MnSe₂ (Pnnm, no. 58); r²SCAN+rVV10; volume: 21.9 Å³/atom; vs lab value: MnSe2 (Pa-3): volume 22.02 Å³/atom (diffraction)
Li₆BaCu₃ (P6/mmm, no. 191); DFT (r2SCAN); volume: 21.7 Å³/atom
PrAcO2Te (Pmmn); DFT (r2SCAN); volume: 23.3 Å³/atom
ScAgAu₃ (Cm, no. 8); DFT-PBEsol; volume: 17.2 Å³/atom
Ca₄SnS₅ (I4/mmm, no. 139); hybrid DFT (HSE06); volume: 23.5 Å³/atom
NaGaBr₄ (I4₁/a, no. 88); r²SCAN+rVV10; volume: 29.3 Å³/atom
ScBr₃Cl₆ (R-3, no. 148); r²SCAN+rVV10; volume: 31.4 Å³/atom
Li2GeF6 (Fm-3m); hybrid DFT (HSE06); volume: 12.0 Å³/atom; vs lab value: Li2GeF6 (P321): volume 10.48 Å³/atom (diffraction)
KCuH2 (C2/c); DFT (r2SCAN); volume: 15.8 Å³/atom
Na₄TeO₅ (P-1, no. 2); DFT (r2SCAN); volume: 12.1 Å³/atom; vs lab value: volume 11.88 Å³/atom (diffraction)
SnNbS2 (P63/mmc); r²SCAN+rVV10; volume: 20.9 Å³/atom; vs lab value: volume 20.78 Å³/atom (diffraction)
TaSb (P-6m2, no. 187); DFT-PBEsol; volume: 20.5 Å³/atom